Computed values

crystal & symmetry & system & observed & functional & cell length a [Å] & b lattice parameter [Å] & c [Å] & lattice angle β [deg] \\
\hline
Ni$_3$Sn$_4$ & C2/m & Ni3Sn4-type structure, axes b < c < a, β = 105° & a = 12.214, b = 4.06, c = 5.219 Å (diffraction, on the paper's own axes) & r²SCAN & 12.177 & 4.063 & 5.204 & 105.11 \\